Calculated properties

formula	space group	system	theory	remark	highest zone-center phonon frequency [cm-1]	measured
SrPbCu2P2	P-3m1, trigonal	on the lattice of SrPbCu2As2	PET-OMat-S (machine-learned potential)	without LO-TO splitting	199	-
Cs2Na2Mg4SbAs3	I4mm	-	DFT (PBEsol)	without LO-TO splitting	328	-
PbSnSeS	Pmm2, orthorhombic	+3% biaxial strain in the (100) plane, other dimensions held	SevenNet-l3i5 (machine-learned potential)	without LO-TO splitting	202	-
CuHg2GaTe3S	Cm, monoclinic	+3.6% biaxial strain in the (001) plane	PET-OMAD-S+D3(BJ) (machine-learned potential)	without LO-TO splitting	295	-
AgAsCO	P21/m, monoclinic	-	HSE06+D3(BJ)	without LO-TO splitting	2006	-
GaB2As2Sb	P3m1, trigonal	-	HSE06 hybrid DFT	without LO-TO splitting	674	-
K4SeSO6	P3m1, trigonal	-3% biaxial strain in the (0001) plane	r2SCAN meta-GGA	without LO-TO splitting	975	-
AsTe2	C2/m, monoclinic	+3% shear strain between [001] and [010]	PET-OMat-S (machine-learned potential)	without LO-TO splitting	207	-
AuCu4In	F-43m, cubic	-	DFT (PBEsol)	without LO-TO splitting	322	-
NbCu3	Pm-3m, cubic	-	HSE06 hybrid DFT	without LO-TO splitting	162	-
β-Ga2O3	C2/m, monoclinic	+2% biaxial strain in the (001) plane	r2SCAN meta-GGA	without LO-TO splitting	748	unstrained Ga2O3 (monoclinic beta, C2/m): highest zone-centre phonon 766.7 cm⁻¹ (single crystal, 300 K, Raman scattering)
ThCdNAs	R-3m	-1.5% uniaxial strain along [11-20]	DFT (PBEsol)	without LO-TO splitting	520	-
InBNP	R3m	at 15 GPa	DFT (PBEsol)	without LO-TO splitting	1033	-
ClF	P21/c, monoclinic	at 6 GPa	r2SCAN+D3(BJ)	without LO-TO splitting	687	-
Ti3MoRu4	P4/mmm, tetragonal	-	PET-OMat-S (machine-learned potential)	without LO-TO splitting	351	-
ZnHg3S3Se	R3m	-	PET-OMAD-S (machine-learned potential)	without LO-TO splitting	307	-
Ca2MoO5	C2, monoclinic	at 3 GPa	PET-OMAD-S (machine-learned potential)	without LO-TO splitting	797	-
ZnMoO4	P2/c	+3% uniaxial strain along [001], other dimensions held	LC-ωPBE	without LO-TO splitting	957	unstrained ZnMoO4 (P2/c): highest zone-centre phonon 878 cm⁻¹ (powder, FT-Raman)
NaBiSe2	R-3m, rhombohedral	on the lattice of NaErSe2	r2SCAN meta-GGA	without LO-TO splitting	184	-
LaGa3Al2	P-3m1, trigonal	-	MACE-MPA-0 (machine-learned potential)	without LO-TO splitting	232	-
Rb2Cu2HfS4	C222, orthorhombic	+3% uniaxial strain along [001]	DFT (PBEsol)	without LO-TO splitting	382	-
TiMo3Si2C6	P3m1, trigonal	+0.75% uniaxial strain along [0001]	r2SCAN meta-GGA	without LO-TO splitting	757	-
SrPdTe	F-43m	on the lattice of CaPdTe	rVV10	without LO-TO splitting	166	-
CaInAlGe2	P3m1, trigonal	on the lattice of SrInAlGe2	MACE-MPA-0 (machine-learned potential)	without LO-TO splitting	211	-
Ti2W3C2N3	P3m1, trigonal	-	DFT (PBEsol)	without LO-TO splitting	741	-
W2Nb	Cmmm, orthorhombic	-	DFT (PBEsol)	without LO-TO splitting	259	-
ordered In0.75Ga0.25Se0.5S0.5	R3m, rhombohedral	-	PET-OMat-S+D3(BJ) (machine-learned potential)	without LO-TO splitting	284	-
BaMnZnF6	P312, trigonal	-	HSE06 hybrid DFT	without LO-TO splitting	421	-
BeO	Pm-3n, cubic	at 5 GPa	DFT (PBEsol)	without LO-TO splitting	1055	BeO (bromellite, P63mc) at ambient pressure: highest zone-centre phonon 1097 cm⁻¹ (Raman)
Y2VCu3	R-3m, rhombohedral	-	DFT (PBEsol)	without LO-TO splitting	226	-
ilmenite-type MgGeO3	R-3, rhombohedral	+1.5% biaxial strain in the (10-10) plane	HSE06 hybrid DFT	without LO-TO splitting	710	unstrained MgGeO3 (R-3): highest zone-centre phonon 719 cm⁻¹ (powder, 293 K, Raman spectroscopy)
Y4NbV3Si4	I-42m	-	r2SCAN meta-GGA	doubtful; without LO-TO splitting	355	-